Calculated properties

NaCl-type SnTe | HSE06 | computed electronic band gap: 0.17 eV; vs experimental value: band gap 0.18 eV (NaCl type, 300 K)
ordered ReSe₀.₅S₁.₅ (P1̄, no. 2) | HSE06 | computed electronic band gap: 1.62 eV
LuZn3N3 (P63/mmc) | HSE06 | computed electronic band gap: 1.68 eV
Cu₂AlBSe₄ (I4̄, no. 82) | r2SCAN's bands fitted to HSE06's (with spin-orbit coupling) | HSE06 band gap of the underlying bands, including spin–orbit coupling: 2.59 eV
As₂S₃O₁₂(010) surface (P2₁/c, no. 14) | r2SCAN+rVV10 | γ_surf: 0.23 J/m²
CaNi₂F₆(112̄2) surface (P3̄1m, no. 162) | r2SCAN+U | γ_surf: 0.77 J/m²
Hf₂ZrC₂(101̄) surface (C2/m, no. 12) | r2SCAN | γ_surf: 2.03 J/m²
Ca₂LaAgF₈ (I4/mmm, no. 139), temperature: 300 | Boltzmann equation in the hybrid HSE06 | mean phonon thermal conductivity at room temperature from Boltzmann transport with the HSE06 hybrid functional: 2.15 W m⁻¹ K⁻¹ | κ_L along the lowest-κ direction at room temperature (HSE06, BTE): 2.13 W m⁻¹ K⁻¹ | lattice thermal conductivity anisotropy ratio κ_max/κ_min at room temperature (BTE, HSE06): 1.01 | mean frequency-normalised phonon linewidth at room temperature from HSE06 Boltzmann transport: 6.80 % | HSE06 BTE fraction of phonon thermal conductivity arising from intermode tunneling at room temperature: 24.00 %
chalcopyrite MgSnAs2 (I-42d) | PBEsol, with HSE06's band energies | percentage of n-type resistivity due to acoustic-phonon scattering, rounded to the nearest 5%: 0.00 % | electron transport lifetime τ_tr: 230 fs | electron mobility μ_e along the most favorable axis, from full electron–phonon matrix elements: 4000 cm² V⁻¹ s⁻¹ | thermopower magnitude at an electron density of 10¹⁸ cm⁻³ from the same model: 170 uV/K | electron density-of-states effective mass (HSE06): 0.09 m0 | μ_n in the basal plane of a hexagonal, trigonal or tetragonal structure: 4000 cm² V⁻¹ s⁻¹
NdGaO₃ (Pnma, no. 62) | HSE06 (remark: 4f levels left out) | computed smallest valence-to-conduction band separation at the same k-point: 5.67 eV | computed E_g^SOC: 5.60 eV; vs experimental value: smallest direct gap 6.29 eV (generalized ellipsometry), band gap 3.8 eV (single crystal)
HfZr₃N (Pmn2₁, no. 31) | r2SCAN | incompressibility: 126 GPa
Ni₆ZnSn (Fm3̄m, no. 225) | r2SCAN | principal plasma energy ratio ħω_p,mid/ħω_p,max: 1 | solar absorptivity of a planar surface: 33 % | T_vis (daylight, 10 nm thick film): 25 % | quasi-static Q_LSPR (−ε_1/ε_2) at 633 nm: 0.64 | R(633 nm): 69 % | 633 nm reflectivity contrast between light polarizations: 0 points
Co₃B (I4̄, no. 82) | r2SCAN | net magnetic moment μ: 1.13 μ_B/atom; vs experimental value: Co3B (Pnma): net moment 0.825 μB/atom (at a low temperature, on a bulk sample)
AlS (P6₃/mmc, no. 194) | optB86b-vdW | formation energy per atom: -0.95 eV per atom
Ag₂InGaS₄ (I4̄, no. 82) | Boltzmann equation in r2SCAN | relative coherence contribution to the lattice thermal conductivity at room temperature (r2SCAN): 12.97 % | r2SCAN Boltzmann-transport lattice thermal conductivity anisotropy (highest/lowest direction) at room temperature: 1.15 | minimum principal component of κ_ph(300 K) from the BTE at the r²SCAN level: 0.73 W m⁻¹ K⁻¹ | r2SCAN average phonon linewidth-to-frequency ratio at room temperature: 3.6 % | mean κ_lat at room temperature obtained by solving the phonon Boltzmann equation with r2SCAN force constants: 0.81 W m⁻¹ K⁻¹
Sb₄Te₂Se (R3̄m, no. 166) | r2SCAN+D4 | volume per atom: 31.3 Å³/atom